Calculated properties

## ZrAgAl (P-6m2), -1.5% uniaxial strain along [0001]
PBEsol results
remark: without LO-TO splitting
highest phonon wavenumber at q = 0 (without LO–TO splitting): 309 1/cm

## Ra3BaO4 (Cmmm)
optPBE-vdW results
remark: without LO-TO splitting
highest phonon wavenumber at q = 0 (without LO–TO splitting): 368 1/cm

## ZrZnIn (P63/mmc)
PET-OMAD-S (machine-learned potential) results
remark: without LO-TO splitting
highest phonon wavenumber at q = 0 (without LO–TO splitting): 203 1/cm

## NaAlPH (P63mc)
r2SCAN results
remark: without LO-TO splitting
highest phonon wavenumber at q = 0 (without LO–TO splitting): 1671 1/cm

## Ta2Si3C5 (P3m1), uniaxially strained by -0.75% along [0001]
PBEsol results
remark: without LO-TO splitting
highest phonon wavenumber at q = 0 (without LO–TO splitting): 807 1/cm

## AuFe4Nb (F-43m)
MACE-MPA-0 (machine-learned potential) results
remark: without LO-TO splitting
highest phonon wavenumber at q = 0 (without LO–TO splitting): 219 1/cm

## Sn3CdRh2 (Fmmm)
r2SCAN results
remark: without LO-TO splitting
highest phonon wavenumber at q = 0 (without LO–TO splitting): 219 1/cm

## In2Ba (Imma), (001) plane strained biaxially by -1.5%
HSE06 results
remark: without LO-TO splitting
highest phonon wavenumber at q = 0 (without LO–TO splitting): 145 1/cm

## TlCs2Cl3 (Immm), (001) plane strained biaxially by +0.75%
PET-OMAD-S+D3(BJ) (machine-learned potential) results
remark: without LO-TO splitting
highest phonon wavenumber at q = 0 (without LO–TO splitting): 136 1/cm

## SnTaBa2O6 (P4/mmm), uniaxially strained by +1.5% along [110]
MACE-MPA-0 (machine-learned potential) results
remark: without LO-TO splitting
highest phonon wavenumber at q = 0 (without LO–TO splitting): 567 1/cm

## Al2Mo3Ti2Ta (C2)
SevenNet-l3i5 (machine-learned potential) results
remark: without LO-TO splitting
highest phonon wavenumber at q = 0 (without LO–TO splitting): 350 1/cm

## BiZn4CsAs2 (P4/mmm)
r2SCAN results
remark: without LO-TO splitting
highest phonon wavenumber at q = 0 (without LO–TO splitting): 215 1/cm

## In2Cu2SeSTe2 (C2)
r2SCAN results
remark: without LO-TO splitting
highest phonon wavenumber at q = 0 (without LO–TO splitting): 273 1/cm

## awaruite (FeNi3), (001) plane strained biaxially by -1.2%
EAM (force field) results
remark: without LO-TO splitting
highest phonon wavenumber at q = 0 (without LO–TO splitting): 319 1/cm

## Li5Mg (P-62m), lattice parameters set to MgSn5 values
PBEsol results
remark: without LO-TO splitting
highest phonon wavenumber at q = 0 (without LO–TO splitting): 228 1/cm

## SnPdRhHf (F-43m), lattice parameters set to HfRhNiSn values
r2SCAN results
remark: without LO-TO splitting
highest phonon wavenumber at q = 0 (without LO–TO splitting): 180 1/cm

## Ag5Ni (Cmmm), (001) plane strained biaxially by -0.75%
MACE-MPA-0 (machine-learned potential) results
remark: without LO-TO splitting
highest phonon wavenumber at q = 0 (without LO–TO splitting): 162 1/cm

## PdTi2Si2 (Immm)
r2SCAN results
remark: without LO-TO splitting
highest phonon wavenumber at q = 0 (without LO–TO splitting): 503 1/cm

## In2CuSnAu2 (C2)
PBEsol results
remark: without LO-TO splitting
highest phonon wavenumber at q = 0 (without LO–TO splitting): 200 1/cm

## alpha′-Ga2S3 (Cc)
r2SCAN results
remark: without LO-TO splitting
highest phonon wavenumber at q = 0 (without LO–TO splitting): 405 1/cm
lab value: highest zone-centre phonon = 407 cm⁻¹ (powder, Raman scattering)

## SrHOI (P63mc), -3% biaxial strain in (0001), no Poisson relaxation
r2SCAN results
remark: without LO-TO splitting
highest phonon wavenumber at q = 0 (without LO–TO splitting): 3716 1/cm

## PbCaK2O4 (P2/m)
SevenNet-l3i5 (machine-learned potential) results
remark: without LO-TO splitting
highest phonon wavenumber at q = 0 (without LO–TO splitting): 460 1/cm

## SnSiGe2 (P3m1), +4.5% [1-100] uniaxial strain, lateral dimensions fixed
PET-OMat-S (machine-learned potential) results
remark: without LO-TO splitting
highest phonon wavenumber at q = 0 (without LO–TO splitting): 361 1/cm

## Na2YLiI5Br (P1)
PET-OMat-S (machine-learned potential) results
remark: without LO-TO splitting
highest phonon wavenumber at q = 0 (without LO–TO splitting): 212 1/cm